First-principles data

At the DFT (PBEsol) level, an ultrathin sheet of Si3C5 (remark: doubtful) shows an electron affinity χ of 4.31 eV.
At the DFT (PBEsol) level, Sn2SiGe3 (P3m1) shows an a of 4.188 angstrom, a cell parameter along the c axis of 10.29 angstrom, a mass per unit volume of 5.136 g/cm³, an average nearest-neighbor distance of 2.519 angstrom, a smallest first-neighbour distance of tin of 2.598 angstrom and a longest Sn–X distance (X = first-shell neighbor) of 2.651 angstrom.
According to DFT (PBEsol), an ultrathin sheet of Bi2Te3 (in-plane strain: +1%, biaxial) has an average nearest-neighbor distance of 3.085 angstrom, a separation of the outermost nuclei along the surface normal of 7.425 angstrom, a smallest first-neighbour distance of bismuth of 3.048 angstrom and a longest Bi–X distance (X = first-shell neighbor) of 3.232 angstrom.
According to r²SCAN+D3(BJ), In2Ga2N3As (P3m1) (at 1 GPa) has a ΔV/V_0 of -1.533 %.
According to r²SCAN+rVV10, NbIr3 (Pm-3m) has a D(E) averaged from about 0.2 eV below to about 0.2 eV above E_F of 0.346 states/eV per atom, a mean magnitude of the group velocity on the Fermi surface of 6.443 10⁵ m/s, a polycrystalline shear modulus in the Voigt-Reuss-Hill approximation of 221.4 GPa, an isotropic Young's modulus in the Voigt–Reuss–Hill (VRH) scheme of 547.4 GPa, a single-crystal elastic constant C11 of 571.1 GPa and a single-crystal elastic constant C12 of 233.0 GPa.
According to DFT-LDA, ordered W0.5Mo0.5S2 (P-6m2) has a formation energy from the elements of -1.06 eV/atom.
At the r2SCAN meta-GGA level, rock-salt TaC (remark: without LO-TO splitting) shows a top zone-centre optical mode of 524 cm-1.
According to SevenNet-0+D3(BJ) (machine-learned potential), TaN (I41md) (+2% biaxial strain in the (001) plane, other dimensions held) has a ΔE vs. the undeformed cell of 22.26 meV/atom and a mean biaxial stress (tension positive) of 15.76 GPa.
At the HSE06 hybrid DFT level, TiBiFe2O6 (R3) shows a maximum site-projected spin moment of 4.132 Bohr magnetons.
According to AM05, HfC (Fm-3m) (in the unit cell of TaC) has a D(E) averaged from about 0.2 eV below to about 0.2 eV above E_F of 0.136 states/eV per atom, a polycrystalline shear modulus in the Voigt-Reuss-Hill approximation of 248.9 GPa, an isotropic Young's modulus in the Voigt–Reuss–Hill (VRH) scheme of 616.5 GPa, a single-crystal elastic constant C11 of 862.6 GPa, a single-crystal elastic constant C12 of 158.3 GPa and a single-crystal elastic constant C44 of 196.7 GPa. Experimentally, unstrained HfC (B1 NaCl, Fm-3m) has a C12 of 114 GPa (298 K). Experimentally, unstrained HfC (Fm-3m) has a Young's modulus of 464 GPa, a C11 of 500 GPa and a C44 of 180 GPa. Experimentally, unstrained HfC (rock salt, Fm-3m) has a shear modulus of 179 GPa.
According to RPBE, LiAl2 (Fm-3m) has an atomic volume of 18.4 Å^3/atom.
At the DFT (PBE) level, Cr3MnSi4 (R3) (+1.6% biaxial strain in the (0001) plane, other dimensions held) (remark: doubtful) shows a net spin moment of 0.40 μ_B/atom.
At the SCAN level, TaWTe4 (P-6m2) shows a D(E) averaged from about 0.2 eV below to about 0.2 eV above E_F of 0.504 states/eV per atom.
At the r2SCAN meta-GGA level, Ta3MoVC5 (R3m) (remark: doubtful: it includes the strain energy of another functional's geometry) shows a formation energy from the elements of -0.51 eV/atom.
According to HSE06 hybrid DFT, an ultrathin sheet of Sb2S3 (in-plane strain: +2%, biaxial) has an E_vac − E_VBM of 6.62 eV.
At the GW (G0W0@PBE) level, marcasite-type OsP2 (Pnnm) (+2% uniaxial strain along [100]) shows a theoretical smallest direct gap of 1.339 eV.